According to r2SCAN, LaAgO2 [R-3m] (remark: doubtful) has a hole effective mass (harmonic mean over directions) of 2.721 m_e.
According to PBE, MnCoNi2 [Pmmm] has a largest Co–ligand distance in the first coordination shell of 2.556 Å.
According to PBE, LaPd2Ge2 [I4/mmm] (+6.75% shear, axes [100] and [001]) has a mean density of states in a window of roughly ±0.2 eV centred on EF of 0.562 states/eV per atom, an E(ε) − E(0) of 13.68 meV/atom and a shear stress of 3.220 GPa.
According to r2SCAN, Zn3SiGe2N6 [C2/m] has a calculated Eg (direct) of 1.641 eV.
According to PBEsol, RuCoSi4 [R-3m] (external pressure of 7.5 GPa) has an average volume per atom of 13.1 Å³/atom.
At the WC level, ScIn2N3 [P3m1] shows an electron band mass of 0.13 m_e.
According to SevenNet-l3i5 (machine-learned potential), La2YScO6 [P3m1] has a c11 of 165.7 GPa, a c12 of 141.6 GPa, a c13 of 71.10 GPa, a c33 of 127.6 GPa and a c44 of 41.32 GPa.
According to MEAM (force field), Ni5Pd3 [I4/mmm] has a bulk elastic modulus of 187 GPa.
At the vdW-DF2 level, K2LuAuI6 [Fm-3m] shows a calculated Eg (direct) of 1.530 eV.
According to HSEsol, a sheet of Y2Sb4Te9 has a calculated Eg (direct) of 1.446 eV.
According to MACE-MPA-0 (machine-learned potential), tetragonal WSi2 [I4/mmm] (-1% biaxial strain in the (100) plane) (remark: without LO-TO splitting) has a highest-frequency Γ mode without LO–TO splitting of 421 cm^-1. Experiment gives WSi2 (I4/mmm) a highest zone-centre phonon of 450 cm⁻¹ (film, Raman scattering).
At the rSCAN level, CGeSi14 [P-42m] shows a calculated Eg (direct) of 0.487 eV.
According to PBE, CuAu-ordered GaAlN2 has a hole effective mass (harmonic mean over directions) of 0.497 m_e.
According to revPBE, a sheet of NiI2 has an E_vac − E_VBM of 5.23 eV.
According to PET-MAD-S 1.6 (machine-learned potential), SnZnSeTe [P3m1] has an average volume per atom of 33.1 Å³/atom.
At the HSE06@PBE level, RuSeTe [Pmn2_1] shows a calculated Eg of 1.13 eV.